Computed values

compound & space group & measured & functional & remark & result \\
\hline
FeClF2 & P42/mnm, #136 & - & r2SCAN+U & - & largest local moment 3.99 μB; Js 0.00 T; ferromagnetic stabilization energy relative to the lowest competing magnetic order -85 meV per magnetic atom \\
Ir2F9 & P1 & - & r2SCAN & the magnetic order is undecided & largest local moment 0.63 μB; Js 0.23 T; abs(P(EF)) 100 %; ferromagnetic stabilization energy relative to the lowest competing magnetic order 1 meV per magnetic atom \\
Co3Li6I14 & P2/m, #10 & - & r2SCAN+rVV10 & - & largest local moment 2.52 μB; Js 0.00 T; ferromagnetic stabilization energy relative to the lowest competing magnetic order -15 meV per magnetic atom \\
AlNiTi & P4122, #91 & - & r2SCAN & - & largest local moment 0.75 μB; Js 0.30 T; abs(P(EF)) 33 %; ferromagnetic stabilization energy relative to the lowest competing magnetic order 13 meV per magnetic atom \\
Ni2TeBr2 & R3m & - & r2SCAN & - & largest local moment 1.22 μB; Js 0.00 T \\
NbRuK2O6 & Imma, #74 & - & r2SCAN & - & largest local moment 1.48 μB; Js 0.00 T; ferromagnetic stabilization energy relative to the lowest competing magnetic order -25.2 meV per magnetic atom \\
tavorite LiFePO5H & - & - & r2SCAN+U & - & largest local moment 4.08 μB; Js 0.00 T; ferromagnetic stabilization energy relative to the lowest competing magnetic order -52 meV per magnetic atom \\
FeAsO4 & P-421m, #113 & FeAsO4 (P21/c): ordered moment = 4.01 μB (for Fe, 4.2 K, time-of-flight neutron powder diffraction) & r2SCAN+U & - & largest local moment 3.98 μB; Js 0.00 T; ferromagnetic stabilization energy relative to the lowest competing magnetic order -72 meV per magnetic atom \\
KMnO2 & Pmc21 & - & r2SCAN+U & - & largest local moment 3.30 μB; Js 0.00 T; ferromagnetic stabilization energy relative to the lowest competing magnetic order -47 meV per magnetic atom \\
Rh3MnAs & P4/nmm, #129 & - & PBE & - & largest local moment 3.28 μB; Js 0.00 T; abs(P(EF)) 0.0 %; ferromagnetic stabilization energy relative to the lowest competing magnetic order -203 meV per magnetic atom \\
MnNa2TeO6 & P21/c, #14 & - & PBE & - & largest local moment 2.41 μB; Js 0.32 T; ferromagnetic stabilization energy relative to the lowest competing magnetic order 6 meV per magnetic atom \\
FeBaO2 & Cmcm, #63 & - & r2SCAN+U & - & largest local moment 3.34 μB; Js 0.00 T; ferromagnetic stabilization energy relative to the lowest competing magnetic order -65 meV per magnetic atom \\